Computed values

crystal  space group  system  method  remark  result  experimental value
NiCo3La2Si4  C222  point defect Zn_Co (site 1 of 3), 1 in 9  r²SCAN  -  density of electronic states g(E) within roughly 0.4 eV on either side of the Fermi level 0.541 states/eV per atom; spin polarisation near the Fermi level 2.19 %; maximum local spin moment 1.327 μ_B  -
rhombohedral Bi2Se3  R-3m  Ir replacing Bi, substitution level 1/14  r²SCAN  -  computed maximum gap around the Fermi energy 0.529 eV; computed gap between the highest occupied and lowest unoccupied levels 0.529 eV  undoped Bi2Se3 (quintuple-layer structure, R-3m): band gap = 0.3 eV (ARPES)
TiV2Si6  C222  Nb substituting for V, 1 in 8  WC  -  density of electronic states g(E) within roughly 0.4 eV on either side of the Fermi level 0.371 states/eV per atom  -
Ag2BaGeSe2S2  Fmm2  -  revTPSS  doubtful: it includes the strain energy of another functional's geometry  formation energy from the elements -0.7 eV/atom  -
Mn3Nb6O11  P-3m1  point defect Nb_i×, 40-atom cell  mBEEF  not the ground state; doubtful: the moment doesn't fit the electron count, so bands are partly filled on this k-mesh  total spin magnetic moment of the cell 28.63 μ_B; maximum local spin moment 4.522 μ_B  -
Sn2InPdBa (100) surface  I4mm  9.7 Å film  HSE  doubtful: it includes the strain energy of another functional's geometry  surface energy γ 0.7 J/m²  -
AlTa2ZrC2  P63/mmc  point defect Nb_Zr, 1 in 8  r²SCAN  -  density of electronic states g(E) within roughly 0.4 eV on either side of the Fermi level 0.274 states/eV per atom  -
MnCrGa  Fmm2  -  WC  -  density of electronic states g(E) within roughly 0.4 eV on either side of the Fermi level 0.714 states/eV per atom  -